Formula  Space group  Theory  Volume [Å³ per atom]  experiment
CuCoS2  R-3m  r2SCAN meta-GGA  16.1  -
orthorhombic Al1 Co6 Fe5  Immm, orthorhombic  r2SCAN meta-GGA  11.5  -
tetragonal Sc8 Si1  I4/mmm, tetragonal  DFT (PBEsol)  21.7  -
BaMg2P2O8  P-3  vdW-DF3-opt2  15.5  -
monoclinic Be2 Cd1 S3  Cc, monoclinic  r2SCAN meta-GGA  17.5  -
orthorhombic Sr1 Te4 Y2  Cmcm, orthorhombic  DFT (PBEsol)  33.2  -
monoclinic As1 Sb2 Se2  C2/m, monoclinic  HSE06+D3  26.0  -
tetragonal As1 F5 O1 Rb2  I4mm, tetragonal  DFT (PBEsol)  17.6  -
tetragonal Ca1 Ge2 N4 Zn1  I-4, tetragonal  MACE-MPA-0 (machine-learned potential)  12.8  -
triclinic Au1 Cs2 Cu1 Se1 Te1  P1, triclinic  HSE06 hybrid DFT  42.4  -
orthorhombic Na1 O3  Imm2, orthorhombic  r2SCAN meta-GGA  12.3  volume 13.33 Å³/atom (diffraction)
hexagonal Co1 Mo1 Ru2  P-6m2, hexagonal  r2SCAN+rVV10  13.4  -
rhombohedral Cd3 Mg2 S3 Te2  R3m, rhombohedral  SevenNet-l3i5 (machine-learned potential)  28.9  -
orthorhombic Au1 Br4 Cu1 I2 Rb2  Fmmm, orthorhombic  r2SCAN meta-GGA  34.5  -
monoclinic Al2 C2 Hf3 Zr3  Cm, monoclinic  PET-OMat-S (machine-learned potential)  17.7  -
SrAsH  P21/m  HSE06 hybrid DFT  22.4  -